Computed values

Q: What does rev-vdW-DF2 give for B₅InN₄Sb₂ (No. 8) (remark: doubtful: the cells may differ in a second way, such as a distortion that only some of them made, so their differences needn't come from the stated change)?
A: The mass density is 4.829 g/cc, the avg. NN distance rNN is 1.732 Å, the lattice parameter along the a axis is 15.54 Å, the cell length b is 2.713 Å, the cell length c is 9.241 Å and the lattice parameter β (conventional cell) is 124.2 °.

Q: What does PBE give for Pb2MnCuO4 (P4/mmm)?
A: The mass density is 8.247 g/cc, the avg. NN distance rNN is 2.078 Å, the lattice parameter along the a axis is 3.811 Å, the cell length c is 8.276 Å and the average distance from the Cu site to its 2 nearest neighbors is 1.824 Å.

As measured, Ru (hcp, P63/mmc) has a density of 12.41 g/cm³ (298 K).
Task: estimate the PBEsol result for Ru (Fm-3m).
Answer: mass density 12.56 g/cc, avg. NN distance rNN 2.664 Å, lattice parameter along the a axis 3.767 Å and minimum nearest-neighbour distance for Ru 2.664 Å

Q: What does LDA give for CuSe₄V₂ (No. 227) (remark: not the ground state)?
A: The mass density is 6.144 g/cc, the avg. NN distance rNN is 2.342 Å, the lattice parameter along the a axis is 10.13 Å and the average distance from the V site to its 6 nearest neighbors is 2.481 Å.

Q: What does LDA give for Al₂As₂GaSb (No. 156)?
A: The mass density is 4.480 g/cc, the avg. NN distance rNN is 2.472 Å, the lattice parameter along the a axis is 4.097 Å, the cell length c is 10.08 Å and the average distance from the As site to its 4 nearest neighbors is 2.474 Å.

Q: What does PBEsol give for CoPd₂Si₆ (No. 71)?
A: The mass density is 5.585 g/cc, the avg. NN distance rNN is 2.345 Å, the lattice parameter along the a axis is 3.891 Å, the cell length b is 5.727 Å, the cell length c is 11.75 Å and the average distance from the Pd site to its 8 nearest neighbors is 2.475 Å.

When SnO2 (P42/mnm) is measured, the density is 6.99 g/cm³ (cassiterite, pure material) and a = 4.737, c = 3.185 Å (tetragonal).
Q: What does r2SCAN give for rutile SnO2 (P42/mnm)?
A: The mass density is 6.902 g/cc, the avg. NN distance rNN is 2.059 Å, the lattice parameter along the a axis is 4.760 Å, the cell length c is 3.201 Å and the minimum nearest-neighbour distance for Sn is 2.059 Å.

Task: estimate the PBEsol result for C₅Sn₃ (No. 215).
Answer: mass density 6.772 g/cc, avg. NN distance rNN 1.842 Å, lattice parameter along the a axis 4.673 Å and average distance from the Sn site to its 4 nearest neighbors 2.183 Å

In the lab, Fe3Ga (Fm-3m) shows a = 5.812 Å.
Task: estimate the PBEsol result for D03 Fe₃Ga (No. 225).
Answer: mass density 8.520 g/cc, avg. NN distance rNN 2.467 Å, lattice parameter along the a axis 5.698 Å and average distance from the Ga site to its 8 nearest neighbors 2.467 Å

Task: estimate the PBE result for CoFe₇N₂ (No. 123).
Answer: mass density 7.365 g/cc, avg. NN distance rNN 2.042 Å, lattice parameter along the a axis 3.775 Å, cell length c 7.559 Å and average distance from the Co site to its 12 nearest neighbors 2.653 Å

Task: estimate the LDA result for GeMoO₄ (No. 65).
Answer: mass density 6.447 g/cc, avg. NN distance rNN 1.888 Å, lattice parameter along the a axis 6.437 Å, cell length b 6.644 Å, cell length c 2.801 Å and average distance from the Mo site to its 6 nearest neighbors 1.998 Å

Task: estimate the PBEsol result for In2GaAlAs4 (Cm).
Answer: mass density 5.137 g/cc, avg. NN distance rNN 2.496 Å, lattice parameter along the a axis 27.19 Å, cell length b 4.152 Å, cell length c 7.198 Å and lattice parameter β (conventional cell) 95.09 °

Q: What does PBEsol give for BaPbZr2O6 (P4/mmm)?
A: The mass density is 7.148 g/cc, the avg. NN distance rNN is 2.251 Å, the lattice parameter along the a axis is 4.168 Å, the cell length c is 8.330 Å and the average distance from the Pb site to its 12 nearest neighbors is 2.941 Å.

Q: What does PBE+D3(BJ) give for VSnSe4 (P3m1)?
A: The mass density is 5.953 g/cc, the avg. NN distance rNN is 2.610 Å, the lattice parameter along the a axis is 3.643 Å, the cell length c is 11.79 Å and the average distance from the Se site to its 3 nearest neighbors is 2.611 Å.

Task: estimate the PBE result for C₂TaV (No. 123).
Answer: mass density 10.30 g/cc, avg. NN distance rNN 2.169 Å, lattice parameter along the a axis 3.084 Å, cell length c 4.338 Å and average distance from the V site to its 6 nearest neighbors 2.177 Å

Q: What does PBEsol give for O₁₂Pb₄RuTa₂Ti (No. 139)?
A: The mass density is 10.03 g/cc, the avg. NN distance rNN is 2.107 Å, the lattice parameter along the a axis is 5.632 Å, the cell length c is 16.00 Å and the average distance from the Ti site to its 6 nearest neighbors is 1.971 Å.

Q: What does PBEsol give for HfVB2 (Pmn21)?
A: The mass density is 9.672 g/cc, the avg. NN distance rNN is 2.070 Å, the lattice parameter along the a axis is 3.071 Å, the cell length b is 6.078 Å, the cell length c is 4.619 Å and the average distance from the V site to its 6 nearest neighbors is 2.270 Å.

Q: What does PBE give for Ge₅Si₃ (No. 215)?
A: The mass density is 4.155 g/cc, the avg. NN distance rNN is 2.434 Å, the lattice parameter along the a axis is 5.634 Å and the average distance from the Ge site to its 4 nearest neighbors is 2.446 Å.

In experiments on Ni (P63/mmc), a = 2.495, c = 4.048 Å (hcp, 298 K). In experiments on Ni (cubic, Fm-3m), the density is 8.9 g/cm³ (293 K).
Task: estimate the PBEsol result for hexagonal close-packed Ni.
Answer: mass density 9.367 g/cc, avg. NN distance rNN 2.447 Å, lattice parameter along the a axis 2.447 Å, cell length c 4.014 Å and average distance from the Ni site to its 12 nearest neighbors 2.451 Å

Task: estimate the PBEsol result for LiNiSSe (P3m1).
Answer: mass density 4.807 g/cc, avg. NN distance rNN 2.384 Å, lattice parameter along the a axis 3.461 Å, cell length c 5.881 Å and average distance from the Ni site to its 6 nearest neighbors 2.351 Å

Q: What does PBEsol give for Al8C3Ge3 (C2/m)?
A: The mass density is 3.510 g/cc, the avg. NN distance rNN is 2.102 Å, the lattice parameter along the a axis is 20.28 Å, the cell length b is 3.267 Å, the cell length c is 6.849 Å and the lattice parameter β (conventional cell) is 101.7 °.

Task: estimate the PBEsol result for AlCCrW (No. 186).
Answer: mass density 9.501 g/cc, avg. NN distance rNN 2.167 Å, lattice parameter along the a axis 2.912 Å, cell length c 13.08 Å and average distance from the W site to its 3 nearest neighbors 2.107 Å

Q: What does PBEsol give for CuGa5Se8 (P-42m) (remark: doubtful)?
A: The mass density is 5.350 g/cc.

As measured, unstrained AsGa (F-43m) has a density of 5.32 g/cm³ (semi-insulating).
Q: What does PBE give for cubic AsGa (under uniaxial strain of +4.5% in the [110] direction)?
A: The mass density is 4.935 g/cc, the avg. NN distance rNN is 2.491 Å, the d_min(As–first shell) is 2.491 Å, the first-shell As bond distance (max.) is 2.532 Å and the average transverse strain is -0.940 %.